formula, symmetry, case, method, result, observed
PbSnOH2, Pmmn, -, HSE06@PBE, calculated bandgap energy 0.6 eV, -
K2PdC2, P-3m1, -, r2SCAN, calculated minimum direct band gap 1.563 eV, "smallest direct gap = 2.55 eV (powder, diffuse reflectance)"
MgZnSn2O6, R3, -, PBEsol, ΘD (elastic) 475.3 K, -
VAl5, R-3c, -, PET-OMat-S (machine-learned potential), enthalpy of formation -0.2 eV atom⁻¹, -
TiTaAl4, Amm2, uniaxially strained by -2% along [010], PET-MAD-S 1.6 (machine-learned potential), V/N 16 Å³/atom, -
Al2B3N3P2, Cm, at 15 GPa, PBE, V/N 10 Å³/atom, -
MgZnO2, C2/m, -, PBE+D3(BJ), enthalpy of formation -2.1 eV atom⁻¹, -
Sc2Se3, R-3m, -, vdW-DF-C09, V/N 23 Å³/atom, -